At the MACE-MPA-0 (machine-learned potential) level, Ga<sub>2</sub>AlP<sub>2</sub>Sb (space group P3m1) (remark: without LO-TO splitting) shows a highest zone-center phonon frequency of 431 cm-1. At the Stillinger-Weber (force field) level, Hg<sub>6</sub>SeS<sub>2</sub>Te<sub>3</sub> (space group P31m) (using the Cd<sub>6</sub>SeS<sub>2</sub>Te<sub>3</sub> cell parameters) (remark: without LO-TO splitting) shows a highest zone-center phonon frequency of 325 cm-1. At the GFN1-xTB (tight binding) level, 3R-tungsten diselenide (remark: without LO-TO splitting) shows a highest zone-center phonon frequency of 309 cm-1. In experiments on WSe2 (P63/mmc), the highest zone-centre phonon is 310 cm⁻¹ (resonant Raman scattering). According to DFT (PBEsol), double hexagonal close-packed lanthanum (remark: without LO-TO splitting) has a highest zone-center phonon frequency of 79 cm-1. At the SevenNet-l3i5 (machine-learned potential) level, BeMnSeS (space group Pmm2) (remark: not the ground state; without LO-TO splitting) shows a highest zone-center phonon frequency of 516 cm-1. According to DFT (PBE), Li<sub>2</sub>ZrTeO<sub>6</sub> (space group R3) (-0.8% biaxial strain parallel to (0001)) (remark: without LO-TO splitting) has a highest zone-center phonon frequency of 772 cm-1. At the DFT-LDA level, rock-salt MgS (space group Fm-3m) (-2% biaxial strain in the (001) plane) (remark: without LO-TO splitting) shows a highest zone-center phonon frequency of 301 cm-1. Experiment gives unstrained MgS (Fm-3m) a highest zone-centre phonon of 240 cm⁻¹ (infrared spectroscopy). At the SevenNet-0 (machine-learned potential) level, In<sub>6</sub>P<sub>3</sub>AsSb<sub>2</sub> (space group Pm) (remark: without LO-TO splitting) shows a highest zone-center phonon frequency of 289 cm-1. According to DFT-LDA, fluorite-type CoSi2 (space group Fm-3m) (remark: without LO-TO splitting) has a highest zone-center phonon frequency of 348 cm-1. According to PET-OMat-S (machine-learned potential), NaLaW2Se8 (space group I-4) (remark: without LO-TO splitting) has a highest zone-center phonon frequency of 297 cm-1. At the DFT (PBEsol) level, YGa<sub>2</sub>N<sub>3</sub> (space group Immm) (remark: without LO-TO splitting) shows a highest zone-center phonon frequency of 594 cm-1. At the DFT-LDA level, CuAu-ordered silver indium selenide (+3% biaxial strain parallel to (110)) (remark: without LO-TO splitting) shows a highest zone-center phonon frequency of 209 cm-1. Experiment gives unstrained AgInSe2 (I-42d) a highest zone-centre phonon of 219 cm⁻¹ (single crystal, polarised far-infrared reflectivity at room temperature). According to r2SCAN meta-GGA, Cu2ZnSnSe4 (space group I-42m) (remark: without LO-TO splitting) has a highest zone-center phonon frequency of 227 cm-1. When Cu2ZnSnSe4 (I-4) is measured, the highest zone-centre phonon is 236 cm⁻¹ (powder, Raman). According to PET-OMAD-S (machine-learned potential), InGa<sub>5</sub>P<sub>6</sub> (space group P3m1) (remark: without LO-TO splitting) has a highest zone-center phonon frequency of 374 cm-1. According to PET-OMat-S (machine-learned potential), InGa2N2Sb (space group Imm2) (remark: without LO-TO splitting) has a highest zone-center phonon frequency of 600 cm-1. According to r2SCAN+rVV10, ordered W<sub>0.25</sub>Mo<sub>0.75</sub>O<sub>3</sub> (space group Pm) (biaxially strained by +2.4% in the (001) plane, cell otherwise fixed) (remark: without LO-TO splitting) has a highest zone-center phonon frequency of 1056 cm-1. According to SevenNet-0 (machine-learned potential), Mg<sub>2</sub>ScPO<sub>2</sub> (space group I4/mmm) (remark: without LO-TO splitting) has a highest zone-center phonon frequency of 454 cm-1. At the DFT (PBE) level, PbSn (space group F-43m) (remark: without LO-TO splitting) shows a highest zone-center phonon frequency of 133 cm-1. According to DFT (PBE), wurtzite CdSe (space group P63mc) (+1% uniaxial strain along [0001]) (remark: without LO-TO splitting) has a highest zone-center phonon frequency of 172 cm-1. According to r2SCAN+D3(BJ)-ATM, YNbO4 (space group P-4m2) (remark: without LO-TO splitting) has a highest zone-center phonon frequency of 664 cm-1. In experiments on YNbO4 (M fergusonite (monoclinic), C2/c), the highest zone-centre phonon is 832 cm⁻¹ (Raman-active modes only, Raman spectroscopy). According to PET-OMat-S (machine-learned potential), Sr<sub>2</sub>HgP<sub>2</sub> (space group Ibam) (remark: without LO-TO splitting) has a highest zone-center phonon frequency of 255 cm-1. At the r2SCAN meta-GGA level, rhodium(III) sulfide (space group R-3c) (remark: without LO-TO splitting) shows a highest zone-center phonon frequency of 419 cm-1. According to r2SCAN meta-GGA, RhCo<sub>2</sub> (space group P-3m1) (remark: without LO-TO splitting) has a highest zone-center phonon frequency of 266 cm-1. At the r2SCAN meta-GGA level, α-germanium nitride (-2.4% biaxial strain parallel to (0001)) (remark: without LO-TO splitting) shows a highest zone-center phonon frequency of 932 cm-1. In the lab, unstrained Ge3N4 (Fd-3m) shows a highest zone-centre phonon of 854 cm⁻¹ (polycrystal, Raman). At the DFT (PBEsol) level, CsKNiF<sub>6</sub> (space group F-43m) (using the CsRbNiF<sub>6</sub> cell parameters) (remark: without LO-TO splitting) shows a highest zone-center phonon frequency of 631 cm-1. According to DFT (PBE), SnSrHf<sub>2</sub>O<sub>6</sub> (space group Pmm2) (remark: without LO-TO splitting) has a highest zone-center phonon frequency of 727 cm-1. At the DFT (PBEsol) level, Au<sub>3</sub>CuSn<sub>4</sub> (space group P-3m1) (remark: without LO-TO splitting) shows a highest zone-center phonon frequency of 225 cm-1. At the MEAM (force field) level, B2 iron monoaluminide (biaxially strained by +2.4% in the (001) plane, cell otherwise fixed) (remark: without LO-TO splitting) shows a highest zone-center phonon frequency of 233 cm-1. According to optB88-vdW, CdCN2 (space group R-3m) (remark: without LO-TO splitting) has a highest zone-center phonon frequency of 1975 cm-1. At the PET-MAD-S 1.6 (machine-learned potential) level, WZrSiGe (space group Pmm2) (remark: doubtful: it relaxed to a cell whose proportions differ from the given one's by over 8%; without LO-TO splitting) shows a highest zone-center phonon frequency of 406 cm-1. At the SevenNet-0 (machine-learned potential) level, WTi4CN4 (space group Imm2, orthorhombic) (remark: without LO-TO splitting) shows a highest zone-center phonon frequency of 540 cm-1. At the SevenNet-l3i5 (machine-learned potential) level, Sr<sub>2</sub>TiNbO<sub>6</sub> (space group P4/mmm) (remark: without LO-TO splitting) shows a highest zone-center phonon frequency of 596 cm-1.